We ran MACE-MPA-0 (machine-learned potential) on Sc3Sb2Te (P-3m1) and found that its volume is 25.7 Å³ per atom. In the lab, AlGaO3 (alloy, R-3c) shows a band gap of 6.45 eV (film, XPS energy-loss onset). When AlGaO3 (C2/c) is calculated with HSE06, the calculated smallest direct gap is 5.115 eV. We ran PBEsol+SOC on Sr2LaRuO6 (P-1) and found that its largest spin moment on one atom is 1.952 μB and its largest orbital moment on one atom, in size is 0.034 μB. We ran PET-OMat-S (machine-learned potential) on Ru₂SiGe (#4) and found that its lowest optical phonon at the zone centre (negative if imaginary) is 122.3 cm⁻¹. When KRbCd₂Rh₂Cl₁₂ (#5) is calculated with r2SCAN, the volume is 28.8 Å³ per atom. When α-U is calculated with SCAN, the density of states within about 0.2 eV of the Fermi level is 1.847 states/eV per atom and the mean Fermi velocity is 3.211 10⁵ m/s. As measured, InVO4 (Cmcm) at ambient pressure has a volume of 13.53 Å³/atom (diffraction). We ran BLYP on InVO₄ (#63) (at 15 GPa) and found that its volume is 11.7 Å³ per atom. We ran WC on HfCo₂NiSi₅ (#156) and found that its density of states within about 0.2 eV of the Fermi level is 0.388 states/eV per atom. We ran PBEsol on Co₂TaN₃ (#12) and found that its volume is 8.7 Å³ per atom. When Sc4Ag2NiAl (R-3m) is calculated with SevenNet-0 (machine-learned potential), the formation energy is -0.41 eV per atom. We ran r2SCAN on WMo₇ (#225) (remark: doubtful: the cell is unstable against strain in DFT) and found that its elastic constant C11 is 80.11 GPa, its elastic constant C12 is 346.2 GPa and its elastic constant C44 is -49.93 GPa. When ZnLa₂C₂ (#139) is calculated with MACE-MPA-0 (machine-learned potential), the bulk modulus is 75 GPa. When Fe₂InSi (#123) (FM) is calculated with PBEsol, the lattice constant a is 2.817 Å, the lattice constant c is 6.370 Å, the density is 8.364 g/cm³ and the mean distance to the nearest neighbour is 2.464 Å. When C₁₁H₂₀N₂O₃ (#1) is calculated with rMS-RPBEl, the calculated smallest direct gap is 5.266 eV. We ran TM on Rh3PtAl4 (R-3m) and found that its formation energy is -1.01 eV per atom. When In₅Ga₃S₈ (#156) is calculated with LDA (remark: doubtful: it includes the strain energy of another functional's geometry), the formation energy is -0.63 eV per atom. When Ti₃MoSi₄C₈ (#160) is calculated with r2SCAN, the volume is 11.7 Å³ per atom. Experimentally, Cu3SbSe4 (I-42m) has a formation enthalpy of -178.6 kJ/mol (powder, 298 K, EMF). When Cu3SbSe4 (I-42m) is calculated with vdW-DF2, the formation energy is -0.22 eV per atom. When TlICl₆ (#166) is calculated with WC, the calculated smallest direct gap is 1.819 eV. We ran PBEsol on Ba₂SrRu₃O₉ (#166) (at 3 GPa) and found that its calculated band gap is 0.00 eV. When InGa₄P₂As₃ (#44) (-1% strain applied along the [010] axis) is calculated with PBEsol, the calculated smallest direct gap is 0.514 eV. When InBi (#129) ((100) biaxial strain, ε = -2.4%) is calculated with PET-OMat-S (machine-learned potential), the energy relative to the unstrained cell is 3.951 meV/atom and the mean in-plane stress, positive in tension is -0.677 GPa. When BaP2O4H4 (Ccce) is measured, the volume is 13.64 Å³/atom (296 K, diffraction). When BaP₂O₄H₄ (#68) is calculated with BLYP+D3(BJ) (remark: doubtful: it relaxed to a cell whose proportions differ from the given one's by over 8%), the volume is 12.3 Å³ per atom. We ran r2SCAN on Ti2Si5C7 (R3m) (-1.5% biaxial strain in the (0001) plane) and found that its strain normal to the (0001) plane is 0.589 %.